monoclinic Ca5 La1 N4(100) surface (C2/m), 15.2-Å-thick slab
functional: v2-sregTM
DOS within ~0.2 eV of E<sub>F</sub>: 0.369 states/eV per atom

orthorhombic Ge1 Ni1 Sc1(010) surface (Pnma), 6.1-Å-thick slab
functional: DFT-PBEsol
DOS within ~0.2 eV of E<sub>F</sub>: 0.624 states/eV per atom

ZrTiAs (I4/mmm), (100) surface, 3.7 Å film
functional: DFT (LDA)
DOS within ~0.2 eV of E<sub>F</sub>: 1.456 states/eV per atom

YZr2Ga (Cmcm), (001) surface, 8.3 Å film
functional: rMS-RPBEl
DOS within ~0.2 eV of E<sub>F</sub>: 1.138 states/eV per atom

Ca6O5F (C2/m), (010) surface, 15.2 Å film
functional: DFT-PBEsol
DOS within ~0.2 eV of E<sub>F</sub>: 0.154 states/eV per atom

tetragonal Al3 Zn1(110) surface (P4/mmm), 4.0-Å-thick slab
functional: DFT (r2SCAN)
remark: doubtful
DOS within ~0.2 eV of E<sub>F</sub>: 0.382 states/eV per atom

tetragonal Ag3 Ca1 In1 (I4mm)
functional: DFT-PBEsol
DOS within ~0.2 eV of E<sub>F</sub>: 0.420 states/eV per atom
elastic constant C<sub>11</sub>: 55.23 GPa
elastic constant C<sub>12</sub>: 65.72 GPa
elastic constant C<sub>13</sub>: 61.95 GPa
elastic constant C<sub>33</sub>: 105.0 GPa
elastic constant C<sub>44</sub>: 25.49 GPa

tetragonal Cu1 O4 Pr2 (I4/mmm)
functional: DFT (r2SCAN)
DOS within ~0.2 eV of E<sub>F</sub>: 0.496 states/eV per atom
DOS spin polarization near E<sub>F</sub>: 83.18 %
max. atomic spin moment m<sub>s</sub>: 1.752 μB
observed: ordered moment 0.4 μB (for Cu, neutron diffraction)

rhombohedral Ag1 Au4 Ga2 La1(11-20) surface (R-3m), 6.7-Å-thick slab
functional: r2SCAN+D4
DOS within ~0.2 eV of E<sub>F</sub>: 0.394 states/eV per atom

rhombohedral Se2 Tb1 Tl1(11-20) surface (R-3m), 4.1-Å-thick slab
functional: DFT-PBEsol
DOS within ~0.2 eV of E<sub>F</sub>: 1.823 states/eV per atom
DOS spin polarization near E<sub>F</sub>: -100 %
max. atomic spin moment m<sub>s</sub>: 5.860 μB

hexagonal Ca1 Ir1 Sn1(10-10) surface (P-62m), 12.4-Å-thick slab
functional: DFT (r2SCAN)
remark: doubtful
DOS within ~0.2 eV of E<sub>F</sub>: 0.428 states/eV per atom

Sr5Zn2 (C2/c), (001) surface, 8.1 Å film
functional: SG4
DOS within ~0.2 eV of E<sub>F</sub>: 1.085 states/eV per atom